Simulation summary

| crystal | symmetry | expt. | theory | result |
|---|---|---|---|---|
| AlAs4CuSi2 | I-4, no. 82 | - | r2SCAN, averaged at 300 K | direction-averaged hole mass 0.41 m_0 |
| monoclinic GeP | C2/m, no. 12 | - | r2SCAN+rVV10, averaged at 300 K | direction-averaged hole mass 0.40 m_0 |
| Mo2S4Se2W | P3m1, no. 156 | - | r2SCAN+D4, averaged at 300 K | direction-averaged hole mass 0.80 m_0 |
| BeN2Si | P-4m2, no. 115 | - | r2SCAN, averaged at 300 K | direction-averaged hole mass 1.12 m_0 |
| H7PSi7 | Pm, no. 6 | - | r2SCAN+rVV10, averaged at 300 K | direction-averaged hole mass 0.37 m_0 |
| LaO3PdRb | C2/m, no. 12 | - | r2SCAN, averaged at 300 K | direction-averaged hole mass 3.27 m_0 |
| AlInO6Te | P312, no. 149 | - | a calculation of effective masses (r2SCAN on HSE06's structure, without spin-orbit coupling) | direction-averaged hole mass 3.79 m_0; electron effective mass for density of states calculations 0.25 m_0; minimum directional electron effective mass 0.25 m_0; m*e along the heaviest axis 0.26 m_0; density of states effective mass of holes mdh 15.06 m_0; effective hole mass mh* along the direction of smallest mass 1.45 m_0 |
| Bi2O2(TeO3) | Aem2 | - | r2SCAN+rVV10, averaged at 300 K | direction-averaged hole mass 1.85 m_0 |
| ClCr2ISe2 | Pmm2, no. 25 | - | r2SCAN+rVV10, averaged at 300 K | direction-averaged hole mass 0.47 m_0 |
| AgI | R3m, no. 160 | - | r2SCAN+D4, averaged at 300 K | direction-averaged hole mass 0.95 m_0 |
| rosiaite-type O6Sb2Sr | - | - | r2SCAN, averaged at 300 K | direction-averaged hole mass 5.27 m_0 |
| Hg3Se2Cl2 | P-4m2 | - | r2SCAN+rVV10, averaged at 300 K | direction-averaged hole mass 0.90 m_0 |
| S3SbTl3 | R3m, no. 160 | hole mass 0.196 m_e (light holes, 10 K, from exciton line shapes in wavelength-modulated reflection) | r2SCAN+rVV10, averaged at 300 K | direction-averaged hole mass 0.72 m_0 |
| beta-I2Pt | - | - | r2SCAN+D4, averaged at 300 K | direction-averaged hole mass 2.37 m_0 |
| BrGaSe | R3m, no. 160 | - | a calculation of effective masses (r2SCAN on HSE06+D3's structure, without spin-orbit coupling) | direction-averaged hole mass 1.31 m_0; electron effective mass for density of states calculations 0.20 m_0; minimum directional electron effective mass 0.16 m_0; m*e along the heaviest axis 0.37 m_0; interband spacing to the next-higher band at the electron band edge 3.49 eV; density of states effective mass of holes mdh 3.42 m_0 |
| BaMn2Sb2 | I4/mmm, no. 139 | - | r2SCAN, averaged at 300 K | direction-averaged hole mass 0.81 m_0 |
| rutile O2Sn | P4_2/mnm, no. 136 | - | r2SCAN, averaged at 300 K | direction-averaged hole mass 1.59 m_0 |
| Ag2ICl | P3m1 | - | r2SCAN+rVV10, averaged at 300 K | direction-averaged hole mass 1.11 m_0 |
| Ba3Bi2Na3Sb | P-62m, no. 189 | - | r2SCAN+rVV10, averaged at 300 K | direction-averaged hole mass 0.30 m_0 |
| KNaZnO2 | C2/m | - | r2SCAN, averaged at 300 K | direction-averaged hole mass 3.38 m_0 |
| HfPbS3 | Pnma, no. 62 | - | r2SCAN+rVV10, averaged at 300 K | direction-averaged hole mass 1.00 m_0 |
| 2H-MoTe2 | - | - | r2SCAN, averaged at 300 K | direction-averaged hole mass 1.24 m_0 |
| NaSe2Sm | R-3m, no. 166 | - | r2SCAN+rVV10, averaged at 300 K | direction-averaged hole mass 1.05 m_0 |
| InPSZn | Pmn2_1, no. 31 | - | a calculation of effective masses (r2SCAN on HSE06's structure, without spin-orbit coupling) | direction-averaged hole mass 0.42 m_0; electron effective mass for density of states calculations 0.15 m_0; minimum directional electron effective mass 0.14 m_0; m*e along the heaviest axis 0.16 m_0; interband spacing to the next-higher band at the electron band edge 0.59 eV; density of states effective mass of holes mdh 0.72 m_0 |